Calculations on AuCu3-type ThIn3 with r2SCAN yield a plasma energy in r2SCAN of 6.50 eV, a resistivity at 300 K of a square wire 8 nm wide in r2SCAN of 22.9 μΩ cm, a phonon-limited resistivity at 77 K by Ziman's formula in r2SCAN of 1.98 μΩ cm, a rise of the phonon-limited resistivity with temperature at 300 K in r2SCAN of 0.34 % per K, a Drude lifetime of the electrons at 300 K in r2SCAN of 12.3 fs and a ratio of the highest to the lowest resistivity by direction in r2SCAN of 1.
Calculations on Ca2ZnP2 in Pmmn with r2SCAN yield a density of 3.14 g/cm³, an energy above competing phases of 31 meV/atom and a cohesive energy of 3.61 eV/atom.
With PBEsol, we obtain for orthorhombic CaMgAl in No. 74 (wavelength: 300, thickness: 10) a least plasma energy over polarisations of 4.66 eV, a reflectance at 300 nm of 60 %, a plasmonic quality −ε1/ε2 at 300 nm of 0.97, a lightness L* of 84, a redness a* of 2 and a yellowness b* of 6.
Calculations on orthorhombic ZnAu(CN)3 in No. 39 with r2SCAN, of the electrons alone, at long wavelengths yield a refractive index of 1.677 and a birefringence of 0.154.
Calculations on orthorhombic HIO in No. 62 with r2SCAN+rVV10 yield a field gradient Vzz at I of 205.00 10²¹ V/m², an asymmetry η of the gradient at I of 0.02 and a frequency of ¹²⁷I's highest NQR line of 1023.1 MHz.
Calculations on orthorhombic Cs2BeGeSe4 in No. 70 (gap: HSE06, wavelength: 345, thickness: 500) with r2SCAN+rVV10 yield a calculated Kane energy of the transition across the least direct gap of 0.01 eV.
With r2SCAN with independent particles and HSE06's gap, we obtain for tetragonal CdSiSe3 in No. 122 an electronic permittivity by independent particles of 5.97, a Abbe number of 10.7, a spread of the onset of absorption between polarisations of 0.02 eV, a limiting solar efficiency of a film 500 nm thick of 5.0 % and an absorption coefficient at 589 nm of 0.00 per μm.
Calculations on rhombohedral Ni2CrSbO6 in No. 146 with r2SCAN+U yield a density-of-states mass of the electrons of 0.28 mₑ, an electrons' least distance to the next band, among the states near their edge of 1.95 eV, an electron mass in the lightest direction of 0.41 mₑ, an electron mass in the heaviest direction of 0.56 mₑ, an electrons' distance to the next band at their edge of 2.06 eV and a density-of-states mass of the holes of 7.42 mₑ.
Calculations on tetragonal KNa3InBr5 in No. 107 with r2SCAN+rVV10 yield a calculated least direct gap of 1.94 eV.
Calculations on monoclinic NaMgBO3 in No. 12 with r2SCAN+rVV10 yield a net magnetic moment of 0.0 μB per atom.
Calculations on tetragonal CsLi2Cl3 in No. 139 (start: r²SCAN) with GW (G0W0 from r2SCAN) yield a calculated band gap of 8.6 eV.
With r2SCAN+rVV10, we obtain for orthorhombic CsYCdSe3 in No. 63 a density of 5.08 g/cm³, an energy above competing phases of -7 meV/atom and a cohesive energy of 4.03 eV/atom. In the lab, CsYCdSe3 (Cmcm) shows a density of 5.114 g/cm³ (orthorhombic, 153 K, calculated from X-ray cell).
With r2SCAN+rVV10, we obtain for SnAs2Se4 in R-3m a net magnetic moment of 0.0 μB per atom.
With r2SCAN, we obtain for Cs2RbSbO3 in P213 a density of 4.74 g/cm³, an energy above competing phases of 6 meV/atom and a cohesive energy of 3.52 eV/atom.
Calculations on KPdH4 in P4/mmm with r2SCAN yield a net magnetic moment of 0.0 μB per atom.
Calculations on cubic Rh4Hg3Sn in No. 229 with r2SCAN yield a density of 14.10 g/cm³, an energy above competing phases of 123 meV/atom, a cohesive energy of 3.36 eV/atom and a states at Fermi level of 0.44 per eV per atom.
Calculations on orthorhombic AgTaS3 in No. 63 with r2SCAN yield a volume of 19 Å³ per atom. Experimentally, AgTaS3 (Cmcm) has a volume of 18.39 Å³/atom (diffraction).
With r2SCAN+rVV10, we obtain for hexagonal lead telluride (PbTe) in No. 187 a density of 8.07 g/cm³, an energy above competing phases of 51 meV/atom and a cohesive energy of 3.24 eV/atom. In the lab, PbTe (Fm-3m) shows a cohesive energy of 465 kJ/mol (heats of formation). In the lab, PbTe (NaCl-type, Fm-3m) shows a density of 8.219 g/cm³.
With r2SCAN, we obtain for orthorhombic AgPb2CdO6 in No. 65 a net magnetic moment of 0.0 μB per atom.
With r2SCAN, we obtain for tetragonal Nb3As2Se5 in No. 107 a volume of 19 Å³ per atom.
With r2SCAN, we obtain for tetragonal Ag2ZnF4 in No. 139 a formation energy of -1.7 eV per atom.
With r2SCAN, we obtain for tetragonal NaBi2O2Cl3 in No. 139 a volume of 20 Å³ per atom.
Calculations on trigonal V2Os in No. 164 with r2SCAN yield a net magnetic moment of 0.0 μB per atom.
Calculations on Cs2TeI2Cl4 in I4/mmm with r2SCAN+rVV10 yield a net magnetic moment of 0.0 μB per atom.
Calculations on rhombohedral NaLuSeS in No. 160 with r2SCAN yield a density of 5.57 g/cm³ and a cohesive energy of 4.73 eV/atom.
With r2SCAN, we obtain for cubic PtZnSi in No. 216 a density of 9.80 g/cm³, an energy above competing phases of 58 meV/atom, a cohesive energy of 4.41 eV/atom and a states at Fermi level of 0.37 per eV per atom.
Calculations on orthorhombic iron ditelluride with Boltzmann equation in r2SCAN yield a mean lattice thermal conductivity at 300 K by the Boltzmann equation in r2SCAN of 18.44 W/(m K) and a lattice thermal conductivity in r2SCAN at 300 K in grains of 50 nm of 7.6 W/(m K). When it is measured, the thermal conductivity is 3.36 W/(m K) (polycrystal, 300 K, measured total).
Calculations on monoclinic ordered KBr0.5Cl2.5 in No. 11 with DD-r2SCANH with spin-orbit coupling yield a calculated band gap of 5.1 eV.
Calculations on trigonal Li2HfN2 in No. 164 with r2SCAN yield a density-of-states mass of the electrons of 2.81 mₑ, an electron mass in the lightest direction of 0.52 mₑ, an electron mass in the heaviest direction of 4.23 mₑ, an electrons' distance to the next band at their edge of 2.89 eV, a density-of-states mass of the holes of 1.39 mₑ and a hole mass in the lightest direction of 0.42 mₑ.
Calculations on monoclinic lead hexafluorozirconate (PbZrF6) in No. 13 with r2SCAN+rVV10 yield a formation energy of -3.6 eV per atom.
With GW (G0W0 from r2SCAN), we obtain for NaCaAs in P-62m a calculated band gap of 2.1 eV.
With r2SCAN, we obtain for monoclinic Ca2ScAsO6 in No. 12 a density of 4.38 g/cm³, an energy above competing phases of 46 meV/atom and a cohesive energy of 5.68 eV/atom.